DFT results

In4SbP3 [P-43m] by DFT-PBE => E_f -0.16 eV per atom
V2CuAl [P3m1] by SevenNet-0 (machine-learned potential) => E_f -0.04 eV per atom
NiLa2SiS6 [P4/mmm] by DFT-r2SCAN => E_f -1.32 eV per atom
Nb4SeTe7 [Pm] by DFT-r2SCAN (remark: doubtful: it includes the strain energy of another functional's geometry) => E_f -0.58 eV per atom
GeBi3SbSe7 [P3m1] by DFT (LDA) => E_f -0.28 eV per atom
ZnCu3SSe3 [Pm] by AM05 (remark: doubtful: it includes the strain energy of another functional's geometry) => E_f -0.20 eV per atom
W3Al [R-3m] by PET-OMAD-S (machine-learned potential) => E_f 0.20 eV per atom
NbTiBa2S6 [P-3m1] by DFT (LDA) (remark: doubtful: it includes the strain energy of another functional's geometry) => E_f -1.90 eV per atom
CuSbS2 [C2/m] by DFT-PBE => E_f -0.09 eV per atom; vs expt.: CuSbS2 (Pnma): formation enthalpy -126.9 kJ/mol, or -0.3288 eV/atom (powder, 298 K, EMF with a Cu+ solid electrolyte)
HgLa4SrSe8 [I-4] by PET-MAD-S 1.6 (machine-learned potential) => E_f -2.01 eV per atom
MoW3O12 [P4] by DFT-PBE (remark: doubtful: it includes the strain energy of another functional's geometry) => E_f -2.11 eV per atom
Al2ScBSb4 [P3m1] by PET-OMAD-S (machine-learned potential) => E_f 0.10 eV per atom